Computed values

tetragonal ZnRuZrHf (space group I4/mmm); PBEsol; formation enthalpy: -0.45 eV per atom
CdI2-type HfS2; optB88-vdW (remark: without LO-TO splitting); highest Γ-point phonon frequency: 331 cm⁻¹; vs lab value: highest zone-centre phonon = 338 cm⁻¹ (Raman at room temperature)